Crystal, Space group, Case, Functional, Remark, Result, measured
Ca3 Cd1 S3 Se3 Zn2, P31m, -, PET-OMAD-S (machine-learned potential), -, elastic stiffness c11 61.13 GPa; elastic stiffness c12 39.52 GPa; elastic stiffness c13 42.02 GPa; elastic stiffness c33 59.34 GPa; elastic stiffness c44 0.36 GPa, -
thiospinel iron chromium sulfide, -, -, DFT (PBE), -, net magnetization 0.3 μ_B/atom, "net moment 0.269 μB/atom (at 4.2 K, by magnetometry, on a single crystal)"
intermetallic LiPb, Pmmn, -, DFT (PBEsol), -, electronic DOS in a window of about ±0.4 eV centered on the Fermi energy 0.371 states/eV per atom, -
MgGeO2, P4mm, -, vdW-DF-cx, -, effective mass of electrons 0.82 m₀, -
NaMgF3, Pm-3m, -, SevenNet-l3i5 (machine-learned potential), -, bulk modulus 67 GPa, "NaMgF3 (orthorhombic perovskite, Pnma): bulk modulus 75.7 GPa (298 K, adiabatic, isotropic average)"
Y3Sc2GaN6 (yttrium scandium gallium nitride), P3m1, under biaxial strain of -1.6% in the (11-20) plane, DFT (PBEsol), -, E(ε) − E(0) 7.681 meV atom⁻¹; average of the two in-plane principal stresses (tension taken as positive) -6.212 GPa, -
ZnO (zinc oxide), -, +1% uniaxial strain parallel to [0001], DFT (PBE), -, lowest optical phonon frequency at Γ (imaginary shown as negative) 92.67 cm^-1, -
Sn2CdSe3 (tin cadmium selenide), P-3m1, -, PET-OMAD-S (machine-learned potential), -, heat of formation -0.5 eV atom⁻¹, -
intermetallic PdFeCoNi, Pmm2, -, DFT (r2SCAN), -, electronic DOS in a window of about ±0.2 eV centered on the Fermi energy 0.738 states/eV per atom; average electron speed at the Fermi level 3.372 10⁵ m/s; spin polarization near the Fermi level -61.84 %; largest local magnetic moment (spin contribution) 3.012 μB, -
Sn2CdS3 (tin cadmium sulfide), P-3m1, at the lattice parameters of Sn2GeS3, mBJ, -, calculated minimum direct band gap 0.797 eV, -
WO3 (tungsten(VI) oxide), Pm-3m, under biaxial strain of +1.5% in the (001) plane, rSCAN, -, calculated energy gap 0.5 eV, unstrained WO3 (P21/c): band gap 2.6 eV (bulk)
ordered Sn0.5Ge0.5, P6_3mc, -, DFT (LDA), -, average volume per atom 28 Å³/atom, -
PbPd3Te4 (lead palladium telluride), Pmmm, -, DFT (PBE), -, average volume per atom 32 Å³/atom, -
Nd3Mn4Ga4, I-43m, -, DFT (PBE), -, cell length a 7.646 Å, -
LiTi2Te4 (lithium titanium telluride), Fd-3m, -, DFT (PBE), doubtful, electronic DOS in a window of about ±0.4 eV centered on the Fermi energy 0.613 states/eV per atom; spin polarization near the Fermi level 58.81 %, -
α-titanium, P6_3/mmc, "(0001) biaxial strain, ε_∥ = +1.5%, ε_⊥ = 0", DFT (r2SCAN), -, electronic DOS in a window of about ±0.2 eV centered on the Fermi energy 0.928 states/eV per atom; average electron speed at the Fermi level 3.125 10⁵ m/s; E(ε) − E(0) 6.597 meV atom⁻¹; average of the two in-plane principal stresses (tension taken as positive) 3.933 GPa, -
intermetallic IrRh2Co9, P-62m, under biaxial strain of +2.25% in the (0001) plane, DFT (PBEsol), -, net magnetization 1.4 μ_B/atom, -
CrNbO4 (chromium niobate), Cmmm, "spin-polarized, FM", DFT (PBE), doubtful, largest local magnetic moment (spin contribution) 2.326 μB, -
VSe2, P-3m1, -, hybrid DFT (HSE06), not the ground state, largest local magnetic moment (spin contribution) 1.489 μB, -
Ba1 I1 P1 Sr1, R3m, -, DFT (PBE), -, heat of formation -1.7 eV atom⁻¹, -
Si (silicon), -, -, AM05, without LO-TO splitting, highest phonon wavenumber at q = 0 (without LO–TO splitting) 509 cm^-1, highest zone-centre phonon 520 cm⁻¹ (Raman scattering)
Mg3PAs, Pmm2, -3% biaxial strain in the (010) plane, DFT (PBEsol), doubtful, ⟨ε_∞⟩ 8.122, -
AlB2-type vanadium diboride, -, "+1.6% [1-100] uniaxial strain, lateral dimensions fixed", PET-OMat-S (machine-learned potential), without LO-TO splitting, highest phonon wavenumber at q = 0 (without LO–TO splitting) 895 cm^-1, -
B1 Fe2 Ge1 Y1, Cmcm, -, DFT (PBE), -, largest local magnetic moment (spin contribution) 1.230 μB, -
intermetallic MnFeCo6, P4/mmm, -, PET-OMat-S (machine-learned potential), -, elastic stiffness c44 126.2 GPa; polycrystalline Poisson's ratio ν (Hill average) 0.155; isotropic aggregate V_P 4.801 km/s; polycrystalline shear wave velocity 3.067 km/s; θ_D from the mean sound velocity 451.7 K, -
ordered In2S1.5Se1.5, R32, -, DFT (PBE), -, lowest optical phonon frequency at Γ (imaginary shown as negative) 47.21 cm^-1, -
ordered RuGe0.25Si0.75, R3, -, DFT (PBEsol), -, crystal density 8.805 g/cm^3; average nearest-neighbor distance ⟨d_NN⟩ 2.401 Å; cell length a 6.664 Å; unit-cell edge length c 8.256 Å; average distance from the Ru site to its 13 nearest neighbors 2.706 Å, -
tetragonal hafnia, -, external pressure of 9 GPa, HSE06@PBE, -, calculated energy gap 6.4 eV, HfO2 (phase not stated) at ambient pressure: band gap 6.0 eV
C3 In1 N6 Sc1, R3c, -, DFT (PBEsol), -, average volume per atom 14 Å³/atom, -
La2PbHfO6, R-3, -1.5% biaxial strain in the (0001) plane, PET-MAD-S 1.6 (machine-learned potential), -, average volume per atom 16 Å³/atom, -
Si2N2O (disilicon dinitride oxide), Cmc2_1, under biaxial strain of +1.2% in the (010) plane, DFT (PBE), -, effective mass of electrons 0.46 m₀, -
ordered In0.25Ga0.75N, P3m1, -, GW (G0W0 from PBE), -, calculated minimum direct band gap 1.229 eV, "In0.25Ga0.75N (alloy, wurtzite, P63mc): band gap 2.71 eV (film, spectroscopic ellipsometry)"